| Crystal | Space group | System | Method | Remark | Result | observed |
|---|---|---|---|---|---|---|
| Ni2Co3IrTa2 | No. 65 | - | MACE-MPA-0 (machine-learned potential) | without LO-TO splitting | ω_max(Γ) 263 cm⁻¹ | - |
| CTe2 | No. 64 | at 1.5 GPa | rVV10 | - | calculated band gap 0.00 eV | - |
| NpBr3 | No. 176 | - | GGA-PBEsol | - | a-axis lattice constant 7.788 Å; c-axis length 4.352 Å; mass per unit volume 6.928 g/cc; average nearest-neighbor distance ⟨dNN⟩ 3.003 Å | a = 7.917, c = 4.382 Å (diffraction), density = 6.62 g/cm³ (α, hexagonal) |
| Ga2Al5As4Bi3 | No. 160 | - | r2SCAN+SOC | - | V/N 26.6 Å³ per atom | - |
| Nb8Co | Fmmm | at 4 GPa | HSE | - | calculated band gap 0.00 eV | - |
| MnScO3 | No. 14 | - | MS1 | not the ground state; doubtful: it includes the strain energy of another functional's geometry | enthalpy of formation -2.83 eV per atom | - |
| Na2Cr2O7 | C2/m | - | SevenNet-0 (machine-learned potential) | - | bulk elastic modulus 27 GPa | - |
| Ga2CuNiZn4 | No. 123 | - | HSE | without LO-TO splitting | ω_max(Γ) 219 cm⁻¹ | - |